Na3As (No. 194) / GW (G0W0 from PBE) / calculated Eg (direct) 0.656 eV
Tl2InBr3 (Cmmm) / DFT-PBEsol / calculated Eg (direct) 1.101 eV
ordered Ga0.5Al0.5Sb (No. 156) / DFT-PBEsol (remark: doubtful: the gap is so narrow that the bands may be crossed or inverted) / calculated Eg (direct) 0.142 eV
YScTaNbO8 (No. 3) / HSEsol / calculated Eg (direct) 5.406 eV
Cd2HgTe3 (No. 119), biaxially strained by -2.4% in the (001) plane / DFT-PBEsol (remark: doubtful: the gap is so narrow that the bands may be crossed or inverted) / calculated Eg (direct) 0.091 eV
BN (Fm-3m) / r²SCANh / calculated Eg (direct) 7.171 eV; vs experiment: BN (hexagonal (layered), P63/mmc): smallest direct gap 6.42 eV (film, 300 K, photocurrent excitation spectroscopy)
Al3AsSb2 (No. 156), biaxially strained by -1.5% in the (11-20) plane / PBE0 / calculated Eg (direct) 1.616 eV
Ti5SiN8 (No. 216), in the unit cell of Ge5SiN8 / DFT (r2SCAN) / calculated Eg (direct) 0.683 eV